DFT results

When α-Sr$_2$VO$_4$ is calculated with r2SCAN+D3(BJ)-ATM, the volume is 13 Å³/atom. Experiment gives it a volume of 13.22 Å³/atom (diffraction).
We ran rVV10 on AsAt3 (R-3) (at 6 GPa) and found that its volume is 34 Å³/atom.
We ran PBEsol on Ta7Pt (I4/mmm) (-0.5% uniaxial strain along [100]) and found that its volume is 17 Å³/atom.
When rhombohedral CaHfO$_3$ (R$\bar{3}$, rhombohedral) is calculated with SOGGA11, the volume is 14 Å³/atom.
We ran r2SCAN+D4 on rhombohedral BaSrS$_2$O$_6$ (R$\bar{3}$, rhombohedral) and found that its volume is 17 Å³/atom.
When tetragonal Nb$_2$Ag (I4/mmm, tetragonal) is calculated with PBEsol, the volume is 17 Å³/atom.
We ran r2SCAN on Y2IrNi3 (R-3m) and found that its volume is 16 Å³/atom.
We ran LDA on monoclinic Al$_2$Te$_2$BrI (Cm, monoclinic) and found that its volume is 33 Å³/atom.
We ran r2SCAN+rVV10 on monoclinic Cs$_4$AuCuAs$_2$ (C2/m, monoclinic) and found that its volume is 34 Å³/atom.
When Mn3HgTe4 (P1) (-3% uniaxial strain along [010]) is calculated with PBEsol, the volume is 30 Å³/atom.
We ran CAM-B3LYP on monoclinic ZnGePAs (Cc, monoclinic) and found that its volume is 21 Å³/atom.
We ran LDA on monoclinic Na$_3$Ag$_2$AuF$_6$ (C2/m, monoclinic) and found that its volume is 14 Å³/atom.